First-principles data

formula, space group, expt., functional, result
CrSbPo, #29, -, r²SCAN+rVV10, calculated band gap 0.4 eV
AuCd, #162, AuCd (phase not stated): formation enthalpy = -9.28 kcal/mol (298.15 K), r2SCAN, formation energy -0.2 eV/atom
tetragonal RbCdCl3, -, RbCdCl3 (Pnma): volume = 26.90 Å³/atom (diffraction), r2SCAN, volume 28 Å³/atom
YAuSi, #194, -, r2SCAN, density 8.40 g/cm³; cohesive energy 4.99 eV/atom; states at Fermi level 0.44 per eV per atom